| crystal | space group | system | observed | functional | cell volume per atom [Å^3/atom] |
|---|---|---|---|---|---|
| orthorhombic ordered AlP0.25As0.75 | Pmm2 | under biaxial strain of +3% in the (001) plane | - | GFN1-xTB (tight binding) | 22 |
| cubic GeTe | Fm-3m | - | volume = 26.81 Å³/atom (diffraction) | DFT (r2SCAN) | 27 |
| tetragonal Zr2TiMoN4 | I-4m2 | - | - | DFT (r2SCAN) | 11 |
| SnSi3Ge4 | P-4m2 | - | - | DFT (PBEsol) | 23 |
| trigonal SnSi5C6 | P3m1 | +2.4% [0001] uniaxial strain | - | GFN1-xTB (tight binding) | 12 |
| trigonal SnSSe | P-3m1 | - | - | r²SCAN+rVV10 | 25 |
| Zn3Fe4O6F6 | I-42m | - | - | PBE+U | 15 |
| Cu5S2Se2Te | R3m | - | - | RPBE | 22 |